PBEsol gives trigonal Sc₃TiPd₁₂ in P3̄m1 a lowest optical phonon at the zone centre (negative if imaginary) of 53.20 cm⁻¹.
r²SCAN-L gives Cu3Au-type PtCu₃ (-1.5% uniaxial deformation along [110]) a density of states within about 0.2 eV of the Fermi level of 0.425 states/eV per atom.
r²SCAN predicts that rhombohedral InGa₃B₃As₇ in R3m has a volume of 20 Å³/atom.
HSE06 gives KAgO2 in Pmmm a formation energy of -0.6 eV/atom.
r²SCAN gives monoclinic Ce₂Ru₂Al₂C in C2/m (under uniaxial strain of -1.5% in the [100] direction, other dimensions fixed) (remark: doubtful: the cells may be in different spin or electronic states, so their differences needn't come from the stated change) a density of states within about 0.2 eV of the Fermi level of 1.106 states/eV per atom, a spin polarisation near the Fermi level of 50.86 % and a largest spin moment on one atom of 0.694 μB.
PBEsol gives tetragonal HfPd₂In in P4/mmm (under uniaxial strain of +1.5% in the [100] direction, other dimensions fixed) a computed band gap of 0.0 eV. In experiments on unstrained HfPd2In (Heusler, Fm-3m), the band gap is 0 eV (a metal, no gap).
MS2 gives W2Si in P-31m a density of states within about 0.2 eV of the Fermi level of 0.407 states/eV per atom.
LDA gives thiourea (CH4N2S) phase VI in Pnma (at 3 GPa) a computed band gap of 2.8 eV.
rSCAN gives CdPt2Al in P4/mmm (remark: doubtful: it includes the strain energy of another functional's geometry) a formation energy of -0.8 eV/atom.
PBEsol predicts that MgAu2Ga in Fm-3m (on the lattice of MgAu2Al) (remark: doubtful) has a mean Fermi velocity of 11.41 10⁵ m/s.
PBEsol predicts that tetragonal Pb₂MgSi₂O₇ in P4̄2₁m has a static dielectric constant of 17.
HSE06 predicts that rhombohedral Ba₂PtCu in R3m (under biaxial strain of -1.5% in the (0001) plane) has a computed band gap of 0.0 eV.
rSCAN predicts that tetragonal CoPd₂ in I4/mmm has a computed band gap of 0.0 eV.
r²SCAN predicts that monoclinic Mn₃Pt₅ in P2/m (under biaxial strain of +0.5% in the (001) plane) has a net magnetic moment of 0.0 μB/atom.
LDA predicts that hexagonal CuIn₃ in P6₃/mmc (remark: doubtful: it includes the strain energy of another functional's geometry) has a formation energy of 0.2 eV/atom.
HSE06 predicts that orthorhombic In₂Ga₂AlSb₅ in C222 has a volume of 31 Å³/atom.
HSE06 predicts that ε-titanium(II) oxide (under biaxial strain of -1.5% in the (0001) plane) has a volume of 10 Å³/atom. In the lab, unstrained TiO (Fm-3m) shows a volume of 9.89 Å³/atom (diffraction).
PBEsol gives YCu2BiO2Se2 in Cmm2 (at 10 GPa) a volume of 15 Å³/atom.
HISS gives tetragonal Zr₃MoC₄ in I4/mmm a density of states within about 0.2 eV of the Fermi level of 0.270 states/eV per atom.
PBEsol predicts that orthorhombic Zr₃AlN in Cmcm (+3% uniaxial deformation along [001]) has a computed band gap of 0.0 eV.
HSEsol gives tetragonal Cs₂NiF₄ in I4/mmm a transverse speed of sound in a polycrystal of 1.827 km/s and an elastic Debye temperature of 232.2 K.
r²SCAN gives orthorhombic Ta₅WSi₈ in Amm2 a formation energy of -0.3 eV/atom.
r²SCAN predicts that orthorhombic MnSn₆ in Cmcm (under 2 GPa pressure) has a density of states within about 0.4 eV of the Fermi level of 0.520 states/eV per atom, a spin polarisation near the Fermi level of -6.36 % and a largest spin moment on one atom of 3.811 μB.
HSE06 gives orthorhombic Sr₂AuIn in Amm2 a volume of 33 Å³/atom.